Benchmark for C2H6N2O (P212121)

Volume
- calculated, r2SCAN+rVV10: 8.03 Å³/atom
- lab: 8.53 Å³/atom (130 K, diffraction)